crystal	space group	system	theory	remark	formation energy from the elements [eV atom⁻¹]	experiment
ordered Nb0.5Ta0.5	Pm-3m, #221	-	DFT-PBEsol	-	0.00	-
α-Si3N4	-	-	DFT (LDA)	doubtful: it includes the strain energy of another functional's geometry	-1.65	formation enthalpy -850.9 kJ/mol (α)
InAlSb2	P3m1	-	DFT-PBE	doubtful: it includes the strain energy of another functional's geometry	-0.13	-
GeC	I-4m2, #119	-	DFT-PBE	doubtful: it includes the strain energy of another functional's geometry	0.94	-
TiTaCo2	P4/mmm, #123	-	SevenNet-0 (machine-learned potential)	-	-0.28	-
Ti3AlC2	P63/mmc	-	DFT-PBEsol	-	-0.83	-
TiTaNbMo3	Cmm2, #35	-	PET-OMat-S (machine-learned potential)	-	-0.07	-
ZrNb3C2N2	P-3m1, #164	ordered P-3m1 structure with 25% unlike-atom pairs	DFT-r2SCAN	-	-1.10	-
B20 CoGe	P213	-	DFT (LDA)	-	-0.33	-
HgBe5Te6	Cm, #8	-	SCAN	doubtful: it includes the strain energy of another functional's geometry	-0.37	-
Ba2SrTi3O9	Amm2	-	DFT-PBEsol	-	-3.24	-
W3PtS5Se3	P3m1, #156	-	DFT-r2SCAN	doubtful: it includes the strain energy of another functional's geometry	-0.53	-
A15 Nb3Ge	Pm-3n, #223	-	r2SCAN+rVV10	doubtful: it includes the strain energy of another functional's geometry	-0.32	-
Hf5CN4	R-3m, #166	-	DFT-PBE	doubtful: it includes the strain energy of another functional's geometry	-1.74	-
BaZn4Si3	P4/mmm, #123	-	r2SCAN+rVV10	-	-0.20	-
MgRuAs2	R3m	-	DFT-PBE	-	0.06	-
VReS4	P-6m2, #187	-	r2SCAN+rVV10	doubtful: it includes the strain energy of another functional's geometry	-0.76	-
ordered Sn0.5Si0.5O2	P2_1, #4	-	DFT-PBE	doubtful: it includes the strain energy of another functional's geometry	-2.03	-
Ca2TiSnO6	I4/m, #87	-	DFT (LDA)	-	-3.08	-
Bi2RuAlO6	R-3, #148	-	DFT-PBEsol	-	-1.59	-
rocksalt ZrN	Fm-3m, #225	-	DFT-PBE	-	-1.99	formation enthalpy -372 kJ/mol (298 K)
FeS	P6_3/mmc, #194	-	SevenNet-l3i5 (machine-learned potential)	doubtful: it includes the strain energy of another functional's geometry	-0.28	FeS (troilite, P-62c): formation enthalpy -102 kJ/mol, or -0.529 eV/atom (298 K)
hexagonal Co2Ge	P6_3/mmc, #194	-	MACE-MPA-0 (machine-learned potential)	-	-0.10	-
SMoO6	P4/mbm, #127	-	DFT-PBEsol	-	-1.05	-